Calculated properties

| crystal | space group | case | functional | remark | result | expt. |
|---|---|---|---|---|---|---|
| Al3Cu2 | P-3m1 | iron at the copper position, site fraction 1/12 | r²SCAN | doubtful | substitution energy -0.85 eV | - |
| In8Au3Pd2 | Cmmm | (010) surface, 13.0 Å thin film | GGA-PBEsol | - | surface energy 0.99 J/m² | - |
| langasite-type SnGa5La3O14 | - | - | MACE-MPA-0 (machine-learned potential) | - | volume 13.7 Å³ per atom | volume 13.19 Å³/atom (diffraction) |
| K3H2GeNO3 | P-1 | indium at the germanium position, site fraction 1/4 | DD-RSH-CAM | - | theoretical gap between filled and empty levels 4.592 eV; net spin moment of the cell 1 μB; largest spin moment on one atom 0.789 μB | - |
| Al7CuY2 | P4mm | - | r²SCAN | - | density of states within about 0.4 eV of the Fermi level 0.350 states/eV per atom | - |
| KCl2 | C2/m | (010) surface, 10.8 Å thin film | TPSS | - | ionization potential 5.64 eV | - |
| LaYSc2O6 | Pmn21 | neutral La vacancy, 40-atom cell, from the pure elements | r²SCAN | - | formation energy 13.28 eV | - |
| InCu2TlCl6 | R-3 | neutral chlorine-on-indium antisite, 40-atom cell, chemical potentials of the pure elements | MACE-MPA-0 (machine-learned potential) | - | formation energy 4.37 eV | - |